First-principles data

Within DFT (PBE), orthorhombic strontium metaplumbate is found to have a volume of 15.4 Å³/atom. When it is measured, the volume is 14.54 Å³/atom (diffraction).
hafnium indium carbide MAX phase in P63/mmc, hexagonal was studied in BEEF-vdW, where its volume equals 17.9 Å³/atom.